Calculated properties

With LDA, we obtain for AgSn2Te3 (Immm) a lowest optical phonon at the zone centre (negative if imaginary) of 45.74 cm⁻¹. Calculations on Mo<sub>4</sub>RuNb (P3m1, #156) with HISS yield a volume of 15 Å³ per atom. Calculations on Zn<sub>2</sub>LaBaGe<sub>2</sub> (P-3m1, #164) with vdW-DF yield a density of states within about 0.2 eV of the Fermi level of 0.500 states/eV per atom. Calculations on Ca<sub>2</sub>NaKI<sub>2</sub>Br<sub>4</sub> (Amm2, #38) with SevenNet-0 (machine-learned potential) yield a lowest optical phonon at the zone centre (negative if imaginary) of 24.98 cm⁻¹. Calculations on Ag<sub>2</sub>CuVTe<sub>4</sub> (P-42m) with HISS yield an elastic constant C44 of 9.08 GPa, a Poisson's ratio (Hill average) of 0.286, a longitudinal speed of sound in a polycrystal of 2.476 km/s, a transverse speed of sound in a polycrystal of 1.356 km/s and an elastic Debye temperature of 142.3 K. With r²SCAN, we obtain for AlTi<sub>2</sub> (P-62m, #189) a density of states within about 0.2 eV of the Fermi level of 0.583 states/eV per atom, a Drude plasma energy (mean over directions) of 2.584 eV, a Drude plasma energy (in the basal plane) of 2.665 eV, a Drude plasma energy (along c) of 2.415 eV, a resistivity times mean free path, ρλ (mean over directions) of 22.05 10⁻¹⁶ Ω m² and a resistivity times mean free path, ρλ (in the basal plane) of 23.64 10⁻¹⁶ Ω m². With MACE-MPA-0 (machine-learned potential), we obtain for Al<sub>2</sub>In<sub>2</sub>N<sub>3</sub>As (Cmm2, #35) (remark: without LO-TO splitting) a highest zone-center phonon of 573 cm⁻¹. Calculations on chalcopyrite zinc tin nitride (I-42d, #122) (under 2.5 GPa pressure) with LDA yield a volume of 13 Å³ per atom. With r²SCAN, we obtain for Cs2TiSe3 (Cmcm) (on the lattice of Cs2ZrSe3) a lowest optical phonon at the zone centre (negative if imaginary) of 22.24 cm⁻¹. With r²SCAN, we obtain for Rb<sub>3</sub>CsSb<sub>2</sub>F<sub>10</sub> (Amm2, #38) a mean distance from Cs to its 5 nearest neighbours of 2.906 Å. With PBEsol, we obtain for Al<sub>4</sub>In<sub>2</sub>P<sub>3</sub>As<sub>3</sub> (P3m1, #156) a hole mass (harmonic mean over directions) of 0.223 m_e. With PBEsol, we obtain for W3TaN4 (Pm) a volume of 12 Å³ per atom. With r2SCAN+SOC, we obtain for In<sub>2</sub>Ag<sub>4</sub>La (I4/mmm, #139) a formation energy of -0.3 eV per atom. Calculations on ZnAgAu<sub>2</sub>Sc<sub>2</sub>Mg<sub>2</sub> (P-4m2, #115) with PBEsol yield a formation energy of -0.6 eV per atom. With r2SCAN+D3(BJ), we obtain for CdAl2S4 (R-3m) (remark: without LO-TO splitting) a highest zone-center phonon of 593 cm⁻¹. In experiments on CdAl2S4 (I-4), the highest zone-centre phonon is 447 cm⁻¹ (at room temperature, by Raman scattering, on a single crystal). Calculations on Cu2HgTiSe2Te2 (Fmm2) with PBEsol (remark: without LO-TO splitting) yield a highest zone-center phonon of 313 cm⁻¹.